Simulation summary

compound	space group	system	functional	remark	result	experimental value
lithium borocarbide	P6_3/mmc	+1% uniaxial strain along [1-100], other dimensions held	CHGNet 0.3.0 (machine-learned potential)	-	total energy per atom referenced to zero strain 1.245 meV/atom; uniaxial stress (tension positive) 4.474 GPa	-
NbWAlC	P6_3mc	-	PBEsol	-	second-order elastic constant C33 340.1 GPa; second-order elastic constant C44 158.7 GPa; Voigt-Reuss-Hill Poisson ratio ν_VRH 0.236; longitudinal wave speed cL in a polycrystal 6.300 km/s; vt (polycrystal) 3.703 km/s; Debye temperature from elastic constants 511.2 K	-
cubic BAs	F-43m	+2.4% uniaxial strain along [111]	PBEsol	-	min. optical phonon freq. at Γ (imag. as negative) 661.4 cm⁻¹; average lattice thermal conductivity at 300 K 1119 W/m·K; lattice contribution to the thermal conductivity normal to the c axis at 300 K 1132 W/m·K; κph ∥ c at 300 K 1092 W/m·K; average κL at 300 K (isotopically pure) 1281 W/m·K	unstrained BAs (F-43m): thermal conductivity = 1320 W/(m K) (295 K); unstrained BAs (zincblende, F-43m): thermal conductivity = 11.4 W/(cm K), thermal conductivity = 1260 W/(m K) (single crystal, 298 K, isotopically pure 10B, highest of many spots, time-domain thermoreflectance)
dolomite-type MgCdC2O6	R-3	-	PBE+D3(BJ)	doubtful: it includes the strain energy of another functional's geometry	E_form -1.68 eV per atom	-